DFT results

Task: estimate the PET-OMat-S (machine-learned potential) result for Au2CoCuPd2 (space group Pm, #6) ((001) biaxial strain, ε = +1%).
Answer: ΔE vs. the undeformed cell 2.054 meV per atom and average in-plane stress (tensile positive) 2.107 GPa

Task: estimate the PBE result for InGa3N4 (space group Amm2).
Answer: lowest zone-center optical phonon frequency (negative if imaginary) 102.1 cm⁻¹

Task: estimate the PBEsol result for O8SiTi3 (space group C2/m, #12) ((001) biaxial strain, ε = -2%).
Answer: unit-cell parameter a 8.758 angstrom, cell parameter along the b axis 5.667 angstrom, unit-cell parameter c 4.610 angstrom, crystal density 4.351 g/cm3, ⟨d_NN⟩ 1.841 angstrom and shortest O nearest-neighbour distance 1.772 angstrom

Task: estimate the WC result for BaO2Sr (space group R-3m, #166) ((0001) biaxial strain, ε = -3%).
Answer: calculated electronic band gap 2.49 eV

Task: estimate the MS2 result for PdSi6Sr2Zn (space group Cm, #8) (under 5 GPa pressure).
Answer: density of states N(E) averaged over approximately E_F ± 0.2 eV 0.211 states/eV per atom

Task: estimate the PBEsol result for AgS2Y (space group R-3m, #166).
Answer: lowest zone-center optical phonon frequency (negative if imaginary) 43.12 cm⁻¹, average high-frequency dielectric constant 8.355, long-wavelength index of refraction (isotropic average) 2.890 and optical birefringence (extraordinary minus ordinary) -0.184

Q: What does LDA give for Pb5S4Se (space group C2/m, #12) ((001) biaxial strain, ε = +1.5%)?
A: The calculated electronic band gap is 0.00 eV.

Task: estimate the PBE result for BrCl2K3 (space group P-3m1, #164) ((0001) biaxial strain, ε = +1%).
Answer: hole effective mass m_h* harmonically averaged over directions 1.409 m₀

Q: What does LDA give for As2STe2 (space group R3m, #160) (remark: doubtful: the gap is so narrow that the bands may be inverted)?
A: The CBM effective mass is 0.06 m₀.

Q: What does PBEsol give for a sheet of SSeZr (remark: doubtful)?
A: The ionization potential (IP) is 5.75 eV.

Q: What does PBEsol give for Hf7V (space group P-6m2, #187) ((0001) biaxial strain, ε = +2%) (remark: doubtful: the average over energy may be far from the value at the Fermi level itself, and can even change the other way)?
A: The density of states N(E) averaged over approximately E_F ± 0.2 eV is 1.196 states/eV per atom.

Q: What does PBEsol give for Al3N7Sc4 (space group Immm, #71)?
A: The calculated electronic band gap is 0.41 eV.

Q: What does PBE give for NTi ((001) biaxial strain, ε = -1.5%)?
A: The density of states N(E) averaged over approximately E_F ± 0.2 eV is 0.410 states/eV per atom, the average electron speed at the Fermi level is 7.198 10⁵ m/s, the ΔE vs. the undeformed cell is 9.777 meV per atom and the average in-plane stress (tensile positive) is -10.98 GPa.

Q: What does MACE-MPA-0 (machine-learned potential) give for CdZnCl4 (space group I-4) (remark: doubtful: it relaxed to a cell whose proportions differ from the given one's by over 8%)?
A: The ΔE_f is -1.24 eV per atom.

Task: estimate the PET-MAD-S 1.6 (machine-learned potential) result for Ge2SiSn (space group P-4m2, #115) (uniaxial strain ∥ [100]: -3%).
Answer: ΔE vs. the undeformed cell 6.888 meV per atom and uniaxial tensile stress (negative in compression) -2.948 GPa

In the lab, LaCrO3 (Pnma) shows a formation enthalpy of -1536 kJ/mol, or -3.184 eV/atom (298.15 K, from solid-state cell emf measured at 875-1175 K).
Q: What does PBE give for LaCrO3 (space group Pnma) (spins ferromagnetic)?
A: The ΔE_f is -2.76 eV per atom.

Task: estimate the WC result for AlCu2GaO4 (space group P-3m1, #164) ((0001) biaxial strain, ε = -3%).
Answer: CBM effective mass 0.52 m₀

Q: What does LDA+U give for Cd3Cu2MgO6 (space group P4mm, #99)?
A: The density of states N(E) averaged over approximately E_F ± 0.4 eV is 0.284 states/eV per atom.

Task: estimate the PBE result for InAlP2 (space group Pmn21).
Answer: hole effective mass m_h* harmonically averaged over directions 0.290 m₀

In the lab, Al5C3N (alloy, P63/mmc) shows a band gap of 2.2 eV.
Task: estimate the r2SCAN result for Al5C3N (space group P6_3mc, #186).
Answer: calculated electronic band gap 1.11 eV

Q: What does PBE+D3(BJ) give for InGaS2 (space group P63mc)?
A: The lowest zone-center optical phonon frequency (negative if imaginary) is 21.73 cm⁻¹.

Task: estimate the PET-OMAD-S (machine-learned potential) result for As3LaSb2 (space group P-6m2, #187) ((10-10) biaxial strain, ε = -0.75%).
Answer: atomic volume 25.7 Å³/atom

Task: estimate the rev-vdW-DF2 result for PtSe2Te2W (space group P2/m, #10).
Answer: crystal density 9.041 g/cm3, ⟨d_NN⟩ 2.613 angstrom, unit-cell parameter a 5.874 angstrom, cell parameter along the b axis 3.567 angstrom, unit-cell parameter c 6.945 angstrom and conventional-cell β 90.68 °

Q: What does PBEsol give for GeO8Si2Sn (space group P1, #1)?
A: The atomic volume is 15.4 Å³/atom.

Task: estimate the r2SCAN+D3(BJ) result for W2Mo2S3Te5 (space group Pm) (+1.5% uniaxial strain along [100]).
Answer: distance from tungsten to the furthest atom in its first coordination sphere 2.738 angstrom and average lateral strain -0.298 %

Experimentally, CoCr2O4 (normal cubic spinel, Fd-3m) has a saturation moment per atom of 0.01143 μB (single crystal, magnetometry).
Q: What does PBE give for CoCr2O4 (space group F-43m)?
A: The magnetization M is 0.86 μB per atom.

Experiment gives CO2 (Pa-3) a volume of 14.82 Å³/atom (150 K, diffraction).
Q: What does PBEsol give for CO2 (space group P6_222, #180)?
A: The atomic volume is 8.1 Å³/atom.

Task: estimate the PBE result for AlGaIn6N8 (space group Pm, #6) (under 6 GPa pressure).
Answer: atomic volume 14.2 Å³/atom

Q: What does PBE+D3(BJ) give for PtS4Zr (space group P-3m1, #164)?
A: The crystal density is 5.866 g/cm3, the ⟨d_NN⟩ is 2.472 angstrom, the unit-cell parameter a is 3.594 angstrom, the unit-cell parameter c is 20.98 angstrom and the ⟨d⟩ from the Pt site to its 6 NNs is 2.396 angstrom.

Q: What does r2SCAN give for C4Si3Ta (space group Cm, #8) (at the lattice parameters of GeSi3C4)?
A: The ⟨d_NN⟩ is 1.796 angstrom and the ⟨d⟩ from the Ta site to its 2 NNs is 2.545 angstrom.

Q: What does PBE+D3(BJ) give for NbS2 (space group R3m, #160) (under 8 GPa pressure)?
A: The atomic volume is 16.6 Å³/atom.

Task: estimate the CHGNet 0.3.0 (machine-learned potential) result for O4TiW (space group Cmmm, #65) (uniaxial strain ∥ [100]: +1.2%) (remark: doubtful: it relaxed to a cell whose proportions differ from the given one's by over 8%).
Answer: atomic volume 11.6 Å³/atom